Calculated properties

* K2CoO2 (Pnma, no. 62): r2SCAN+rVV10 net spin moment 0.0 μB per atom
* CsLiZnS2 (I-4m2, no. 119): GW (G0W0 from r2SCAN) computed energy band gap 4.5 eV
* Li7Zn6Pb3 (P-43m, no. 215): DFT-r2SCAN formation energy from the elements -0.2 eV atom⁻¹
* SiIF5 (Cm, no. 8): r2SCAN+rVV10 net spin moment 0.0 μB per atom
* Zr2Pd3ZnIn2 (R3m, no. 160): DFT-r2SCAN shear modulus 30 GPa, elastic modulus (E) 84 GPa
* Lu2NCl3 (P21/m, no. 11): DFT-HSE06 formation energy from the elements -2.2 eV atom⁻¹
* AgBeP (F-43m, no. 216): r2SCAN+rVV10 crystallographic density D_x 5.67 g/cm^3, signed distance to the hull of all other phases (positive above) 367 meV per atom, cohesive energy (E_coh) 3.40 eV atom⁻¹, N(E_F) 0.25 per eV per atom
* BeHfO3 (R-3c): DFT-r2SCAN computed energy band gap 5.2 eV
* Mn3Se2Br2 (Imma, no. 74): r2SCAN+rVV10 maximum local moment m_max 4.39 Bohr magnetons, net magnetization 0.34 T, energy gain of the FM state over the most stable alternative spin configuration -87.2 meV per magnetic atom
* AgRhTiS4 (Imma, no. 74): DFT-r2SCAN volume 19 Å³/atom
* cubic Laves phase CaIr2: DFT-r2SCAN formation energy from the elements -0.5 eV atom⁻¹
* K2Ag2GeSe4 (Fddd): r2SCAN+rVV10 net spin moment 0.0 μB per atom
* CeB2 (P6/mmm, no. 191): DFT-PBE B_0 151 GPa
* Ta5As3Te4 (R3m): r2SCAN+rVV10 net spin moment 0.0 μB per atom
* YPdGa2 (Cmcm): DFT-PBE crystallographic density D_x 7.41 g/cm^3, signed distance to the hull of all other phases (positive above) -39 meV per atom, cohesive energy (E_coh) 4.10 eV atom⁻¹, N(E_F) 0.42 per eV per atom
* RaGa2Cl8 (P422, no. 89): optB86b-vdW volume 33 Å³/atom
* MnBe3 (P4/mmm, no. 123): DFT-r2SCAN crystallographic density D_x 3.93 g/cm^3, signed distance to the hull of all other phases (positive above) 72 meV per atom, cohesive energy (E_coh) 3.77 eV atom⁻¹, N(E_F) 0.33 per eV per atom
* Y5Cd4 (I4/mmm, no. 139): DFT-r2SCAN (remark: the magnetic order is undecided) maximum local moment m_max 0.34 Bohr magnetons, net magnetization 0.00 T, absolute DOS spin polarization at E_F 0.0 %, energy gain of the FM state over the most stable alternative spin configuration -1 meV per magnetic atom
* Na2PdSe2 (P21/c, no. 14): r2SCAN+rVV10 crystallographic density D_x 5.04 g/cm^3, cohesive energy (E_coh) 3.27 eV atom⁻¹
* MnVSe2 (P-3m1, no. 164): DFT-r2SCAN volume 19 Å³/atom
* alpha-B2O3 (P3121): DFT-HSE06 volume 10 Å³/atom [experiment: volume 9.05 Å³/atom (diffraction)]
* Ba6MgSnO2 (Fm-3m): r2SCAN+rVV10 crystallographic density D_x 5.00 g/cm^3, signed distance to the hull of all other phases (positive above) 49 meV per atom, cohesive energy (E_coh) 3.83 eV atom⁻¹, N(E_F) 0.30 per eV per atom
* MgSn (P4/mmm, no. 123): DFT-PBE formation energy from the elements -0.1 eV atom⁻¹
* Cu6TaNbS8 (P-4m2, no. 115): DFT-HSE06 computed energy band gap 2.7 eV
* MnCoRhSb (F-43m, no. 216): DFT-r2SCAN volume 15 Å³/atom
* LaPd5Al2 (I4/mmm, no. 139): DFT-PBE B_0 120 GPa
* AuInGa (P4/nmm, no. 129): DFT-r2SCAN net spin moment 0.0 μB per atom
* TlF (I-43m, no. 217): DFT-PBE volume 21 Å³/atom [experiment: TlF (Pma2): volume 21.63 Å³/atom (diffraction)]
* Y2Pt (Pnma, no. 62), no spin: DFT-r2SCAN B_0 74 GPa
* MgAlO(PO4) (C2/c): DFT-r2SCAN formation energy from the elements -2.9 eV atom⁻¹ [experiment: MgAlO(PO4) (phase not stated): formation enthalpy -2405 kJ/mol]
* CuInF6 (P42nm, no. 102), element: Li: the filling of voids (r2SCAN) inserted Li per f.u. 1
* Ti9Ni7 (Amm2, no. 38), no spin: DFT-r2SCAN volume 14 Å³/atom